crystal & space group & case & theory & result & expt. \\
\hline
IrSnO4 & Cmmm & (100) biaxial strain, ε = +1% & MACE-MPA-0 (machine-learned potential) & total energy per atom referenced to zero strain 3.027 meV per atom; mean in-plane stress σ_∥ (positive = tensile) 3.944 GPa & - \\
Fe3PtNi3 & R3m & (0001) biaxial strain, ε = -2.4% & DFT (PBE) & calculated band gap 0.00 eV & - \\
HfSiO4 & Cmmm & - & DFT (PBE) & atomic volume 10.4 Å^3/atom & HfSiO4 (I41/amd): volume 10.73 Å³/atom (diffraction) \\
Fe2Ni & P-3m1 & (10-10) biaxial strain, ε = -0.75% & PET-OMat-S (machine-learned potential) & atomic volume 11.3 Å^3/atom & - \\
Ca2NF & P-3m1 & - & DFT-LDA & atomic volume 14.6 Å^3/atom & - \\
BaSrTe2O6 & Pm & (001) biaxial strain, ε = +1% & DFT-LDA & unit-cell parameter a 4.347 Å; lattice constant b 5.903 Å; lattice constant c 6.804 Å; mass per unit volume 5.705 g/cc; mean nearest-neighbour distance 2.038 Å; min. O–1NN distance 1.879 Å & - \\
MnTi2SnO6 & R3 & +0.5% biaxial strain in the (0001) plane & DFT (PBEsol) & magnetic moment per atom 0.50 Bohr magnetons per atom & - \\
C15 CaRh2 & - & under 7.5 GPa pressure & WC & D(E) averaged from about 0.2 eV below to about 0.2 eV above E_F 1.012 states/eV per atom & - \\